| formula | symmetry | theory | result | lab value |
|---|---|---|---|---|
| LiTcN2 | P63/mmc | DFT-r2SCAN | volume 9 Å³/atom | - |
| titanium carbide (Ti3C2) | C2/m | DFT-r2SCAN | net moment 0.0 μB/atom | - |
| Ca2In3 | P4/mbm | DFT-r2SCAN | density 4.88 g/cm³; cohesive energy 2.76 eV/atom; states at Fermi level 0.694 per eV per atom | - |
| barium copper oxide (BaCu3O4) | Cmmm | DFT-HSE06 | calculated least direct gap 3.29 eV | - |
| silver barium tin sulfide (Ag2BaSnS4) | I222 | r2SCAN+rVV10 | volume 25 Å³/atom | volume = 24.78 Å³/atom (diffraction) |
| gadolinium rhodium boride (Gd2Rh6B) | R3m | DFT-r2SCAN | volume 16 Å³/atom | - |
| silver iridium fluoride (AgIrF8) | P4212 | DFT-PBE | largest atomic moment 1.14 μB; magnetisation 0.00 T; size of the spin polarisation at Fermi level 0.0 %; lead of parallel spins over the best other order -2 meV per magnetic atom | - |
| bismuth indium oxide (BiInO3) | R-3 | r2SCAN+rVV10 | volume 16 Å³/atom | BiInO3 (Pna21): volume = 13.99 Å³/atom (diffraction) |
| thulium gallium nitride (Tm3GaN) | Pm-3m | DFT-PBE | energy of formation -1.0 eV/atom | - |
| zirconium oxide (ZrO2) | I4/m | DFT-PBE | net moment 0.0 μB/atom | - |
| rubidium mercury fluoride (RbHgF3) | C2/m | r2SCAN+rVV10 | density 5.98 g/cm³; cohesive energy 2.96 eV/atom | - |
| CuCN | R3m | DFT-HSE06 | calculated band gap 4.6 eV | - |
| NaLa6FeI12 | R-3 | r2SCAN+rVV10 | density 4.95 g/cm³; energy above competing phases 32 meV/atom; cohesive energy 3.93 eV/atom | - |
| calcium chromium fluoride (CaCrF6) | R-3 | G0W0@HSE06 | least direct gap within one spin by G0W0 from HSE06 4.95 eV; splitting of the conduction edge between the spins by G0W0 from HSE06 1.31 eV; band gap by G0W0 from HSE06 4.82 eV; splitting of the valence edge between the spins by G0W0 from HSE06 1.76 eV | - |
| CuPtO2 | I4122 | DFT-r2SCAN | density 10.22 g/cm³; cohesive energy 4.48 eV/atom | - |
| Fe-V-Al compound Fe2VAl | Cmmm | DFT-r2SCAN | energy of formation -0.2 eV/atom | - |